{"formula": "Ta2W4Mo", "sg": "R-3m", "case": "+1.6% uniaxial strain along [0001], other dimensions held", "xc": "PET-MAD-S 1.6 (machine-learned potential)", "remark": "without LO-TO splitting", "top optical phonon [cm⁻¹]": 202}
{"formula": "tetragonal Ca5Mg", "sg": "P4/mmm", "xc": "HSE06", "volume [Å³ per atom]": 39.9}
{"formula": "SrCaNBr", "sg": "P-3m1", "xc": "r²SCAN", "energy of formation [eV per atom]": -1.61}
{"formula": "cubic SrCaRuH6", "sg": "F-43m", "xc": "r2SCAN+D3(BJ)", "highest zone-centre vibration of the computed cell [cm⁻¹]": 1827, "energy of mixing from Sr2RuH6 and Ca2RuH6 in the Fm-3m structure [meV/atom]": 12.49}
{"formula": "scheelite-type SrMoO4", "xc": "r²SCAN", "mean lattice thermal conductivity at 300 K [W/(m K)]": 3.620, "lattice thermal conductivity across the c axis at 300 K [W/(m K)]": 3.805, "lattice thermal conductivity along the c axis at 300 K [W/(m K)]": 3.252, "mean lattice thermal conductivity at 300 K with a single isotope of each element [W/(m K)]": 3.669, "experiment": "thermal conductivity 0.04 W/(cm K) (scheelite, single crystal, along a), thermal conductivity 4.2 W/(m K) (in the basal plane, 300 K), thermal conductivity 4.2 W/(m K) (tetragonal, single crystal, along c, 300 K)"}
{"formula": "orthorhombic SrPb2F6", "sg": "Immm", "xc": "r2SCAN+rVV10", "remark": "doubtful", "hole mass (harmonic mean over directions) [m_e]": 3.207}
{"formula": "monoclinic AgInSeTe", "sg": "Cc", "xc": "r²SCAN", "calculated band gap [eV]": 0.45}
{"formula": "cubic ZnCo2Ga", "sg": "Fm-3m", "xc": "PBEsol", "energy of formation [eV per atom]": -0.21}
{"formula": "rhombohedral BSiPN4", "sg": "R3", "xc": "WC", "mean electron mass [electron masses]": 1.50}
{"formula": "orthorhombic PbHgS2", "sg": "Amm2", "xc": "SCAN+rVV10", "volume [Å³ per atom]": 24.3}
{"formula": "monoclinic Ge2BiSbSe5", "sg": "Cm", "case": "-1% strain applied along the [100] axis", "xc": "HSE06", "calculated smallest direct gap [eV]": 0.518, "energy relative to the unstrained cell [meV/atom]": 0.445, "uniaxial stress, positive in tension [GPa]": -0.504}
{"formula": "tetragonal WRuNi2", "sg": "P4/mmm", "xc": "HSE06", "density of states within about 0.2 eV of the Fermi level [states/eV per atom]": 0.543, "mean Fermi velocity [10⁵ m/s]": 3.528}
{"formula": "orthorhombic BSe", "sg": "Fmm2", "xc": "HSE06", "calculated smallest direct gap [eV]": 3.969}
{"formula": "orthorhombic InAlS3", "sg": "Cmc21", "xc": "r2SCAN+D3(BJ)", "remark": "without LO-TO splitting", "top optical phonon [cm⁻¹]": 486}
{"formula": "Hf3PbO8", "sg": "Immm", "case": "-2% biaxial strain in the (001) plane", "xc": "SevenNet-0 (machine-learned potential)", "energy relative to the unstrained cell [meV/atom]": 15.30, "mean in-plane stress, positive in tension [GPa]": -9.806}
{"formula": "cubic TiV2Mo", "sg": "Fm-3m", "case": "in the unit cell of TiNb2Mo", "xc": "LDA", "density of states within about 0.2 eV of the Fermi level [states/eV per atom]": 2.003, "mean Fermi velocity [10⁵ m/s]": 3.188, "largest spin moment on one atom [μB]": 0.000}
{"formula": "rhombohedral Hf2Mn3Fe", "sg": "R-3m", "xc": "PBEsol+SOC", "net moment [μB per atom]": 0.54}
{"formula": "monoclinic K2GeBr4", "sg": "C2/m", "xc": "PET-MAD-S 1.6 (machine-learned potential)", "bulk modulus [GPa]": 17}
{"formula": "tetragonal W4GeSi7", "sg": "P4mm", "xc": "MACE-MPA-0 (machine-learned potential)", "shear modulus (Hill average) [GPa]": 191.6, "Young's modulus (Hill average) [GPa]": 472.3, "elastic constant C11 [GPa]": 596.0, "elastic constant C12 [GPa]": 117.2, "elastic constant C13 [GPa]": 151.9, "elastic constant C33 [GPa]": 618.5}
{"formula": "orthorhombic Zr4TeS3", "sg": "Pmm2", "xc": "HSE06", "transverse speed of sound in a polycrystal [km/s]": 3.550, "elastic Debye temperature [K]": 439.2}
{"formula": "rhombohedral Mg2AsPS6", "sg": "R3", "xc": "r2SCAN+D3(BJ)", "bulk modulus [GPa]": 31}
{"formula": "hexagonal BaIr", "sg": "P63/mmc", "xc": "PBEsol", "remark": "doubtful", "resistivity at 300 K [μΩ cm]": 9.3}
{"formula": "tetragonal Sc4Zr2Al2ON", "sg": "I4/mmm", "case": "in the unit cell of Sc4Zr2In2ON", "xc": "PBEsol", "density of states within about 0.2 eV of the Fermi level [states/eV per atom]": 0.674}
{"formula": "tetragonal ScHfTaO6", "sg": "P42nm", "case": "+1.5% strain applied along the [100] axis", "xc": "BEEF-vdW", "calculated band gap [eV]": 3.50}
{"formula": "trigonal MgZnS2", "sg": "P3m1", "case": "+2.4% (0001) biaxial strain", "xc": "r²SCAN", "strain normal to the (0001) plane [%]": -1.770}
{"formula": "SrLuCuSe2S", "sg": "Cmc21", "xc": "WC", "mean electron mass [electron masses]": 0.58}
{"formula": "tetragonal HfZrGe2O8", "sg": "I-4", "xc": "PET-OMAD-S (machine-learned potential)", "volume [Å³ per atom]": 10.3}
{"formula": "cubic V7Rh", "sg": "Im-3m", "xc": "PBEsol", "density of states within about 0.2 eV of the Fermi level [states/eV per atom]": 1.195, "shear modulus (Hill average) [GPa]": 46.64, "Young's modulus (Hill average) [GPa]": 130.6, "elastic constant C11 [GPa]": 345.3, "elastic constant C12 [GPa]": 153.8, "elastic constant C44 [GPa]": 27.51}
{"formula": "triclinic Hg2ZnCd3Se6", "sg": "P1", "xc": "HSE06", "energy of formation [eV per atom]": -0.63}
{"formula": "orthorhombic RbNa2AgS2", "sg": "Pnnm", "xc": "r²SCAN", "energy of formation [eV per atom]": -1.00}
{"formula": "rhombohedral Sc2Pt3Al", "sg": "R-3m", "xc": "AM05", "volume [Å³ per atom]": 16.6}
{"formula": "trigonal KPtO6I", "sg": "P312", "xc": "PBEsol", "static permittivity": 7.3}